Calculations on the (11-20) surface of SnSi4C3Ge2 [P3m1] (6.9 Å film) with PW91 yield a calculated energy band gap of 0.00 eV.
Calculations on the (100) facet of Pd2InSb [Pmn21] (thickness t = 7.9 Å) with r²SCAN yield a calculated energy band gap of 0.00 eV.
Calculations on a thin film exposing the (001) face of SiO2 (≈7 Å thick, O → S substitution at the outermost O sites) with GGA-PBE yield a calculated energy band gap of 2.86 eV.
With r²SCAN, we obtain for W4As4I3Br [Pm] a calculated energy band gap of 0.00 eV.
Calculations on a (110) film of InAs (about 11 Å thick, with Sb for the outermost As) with HSE06@PBE yield a calculated energy band gap of 0.84 eV.
With LDA, we obtain for the (100) surface of ZrO2 [P42/nmc] (3.6 Å film) a calculated energy band gap of 3.57 eV. In the lab, bulk ZrO2 (tetragonal, P42/nmc) shows a band gap of 5.8 eV.
With GGA-PBE, we obtain for the (100) facet of CdZn4S5 [I-4m2] (thickness t = 5.9 Å) a calculated energy band gap of 2.00 eV. When CdZn4S5 (alloy, F-43m) is measured, the band gap is 3.25 eV (film, 190 nm, optical absorption).
Calculations on H2Zn4AsPO10 [P1] with PBE+D3(BJ) yield a calculated energy band gap of 2.87 eV.
Calculations on a 2D form of Sn2GeSe6 [C2/m] (3 monolayers) with PBE+D3(BJ) yield a calculated energy band gap of 0.28 eV.
Calculations on VIr3 [I4/mmm] with optB88-vdW yield a calculated energy band gap of 0.00 eV.
Calculations on the (001) facet of rock-salt ZrC [Fm-3m] (thickness t = 7.1 Å) with GGA-PBE yield a calculated energy band gap of 0.00 eV.
With PW91, we obtain for the (001) facet of sanmartinite (ZnWO4) (thickness t = 10.0 Å) a calculated energy band gap of 3.18 eV.
Calculations on a 2D form of Hf2ZrSe6 [R-3] (2 monolayers) with HSE06@PBE yield a calculated energy band gap of 1.17 eV.
Calculations on the (101) facet of TlGaTe2 [I4/mcm] (thickness t = 5.3 Å) with LDA yield a calculated energy band gap of 0.63 eV. As measured, bulk TlGaTe2 (I4/mcm) has a band gap of 1.2 eV (indirect).
Calculations on LiNbO3-type LiTaO3 with HSEsol yield a calculated energy band gap of 5.19 eV. Measurements on it find an optical gap of 4.64 eV (single crystal, optical absorption).
Calculations on the (10-10) facet of CdS [P63mc] (thickness t = 7.3 Å) with GGA-PBE yield a calculated energy band gap of 1.37 eV. In the lab, bulk CdS (phase not stated) shows a band gap of 2.4 eV (direct, bulk).